{"formula": "VNCl", "sg": "Cmmm, no. 65", "xc": "r2SCAN+D3(BJ)-ATM", "remark": "doubtful: it includes the strain energy of another functional's geometry", "ΔHf [eV per atom]": -0.87}
{"formula": "SnGeSi2O8", "sg": "Pmmm, no. 47", "xc": "DFT-PBE", "lattice parameter along the a axis [Å]": 2.886, "b [Å]": 6.297, "c-axis length [Å]": 6.374, "volumetric mass density [g/cm³]": 5.383, "mean NN distance [Å]": 1.847}
{"formula": "Al2SrSi2", "sg": "P-3m1, no. 164", "case": "(0001) in-plane biaxial strain of -1.5%", "xc": "DFT-PBE", "DOS within ~0.2 eV of EF [states/eV per atom]": 0.126, "strain energy Es [meV per atom]": 4.832, "average in-plane stress (σxx + σyy)/2 (tensile > 0) [GPa]": -2.344}
{"formula": "lead iron tantalate", "sg": "Pmm2, no. 25", "case": "(010) in-plane biaxial strain of +1%", "xc": "DFT-PBE", "remark": "not the ground state", "net magnetization [μ_B/atom]": 0.45}
{"formula": "Sn2NaAsBr2", "sg": "P-6m2, no. 187", "xc": "SevenNet-l3i5 (machine-learned potential)", "ΔHf [eV per atom]": -0.72}
{"formula": "NiCuF4", "sg": "Cmmm, no. 65", "xc": "PET-OMat-S (machine-learned potential)", "volume [Å³ per atom]": 11.6}
{"formula": "MnCo2Ti", "sg": "Fm-3m, no. 225", "xc": "DFT-r2SCAN", "remark": "doubtful", "net magnetization [μ_B/atom]": 1.25}
{"formula": "Sr2TiSnO6", "sg": "P4mm", "xc": "DFT (LDA)", "effective mass of electrons [mₑ]": 2.89}
{"formula": "In4AlPAs4", "sg": "Cm", "xc": "DFT-r2SCAN", "volume [Å³ per atom]": 26.6}
{"formula": "tin dioxide", "case": "nanosheet, +1% in-plane uniaxial strain perpendicular to the shortest lattice vector", "xc": "rSCAN", "remark": "doubtful", "orientationally averaged effective hole mass (harmonic average) [mₑ]": 3.528}
{"formula": "WNbTe4", "sg": "Pmn2_1, no. 31", "xc": "PBE+D3(BJ)", "DOS within ~0.4 eV of EF [states/eV per atom]": 0.374}
{"formula": "manganese monosilicide", "sg": "Pm-3m, no. 221", "xc": "DFT-r2SCAN", "volume [Å³ per atom]": 10.6, "experiment": "MnSi (P213): volume 11.82 Å³/atom (diffraction)"}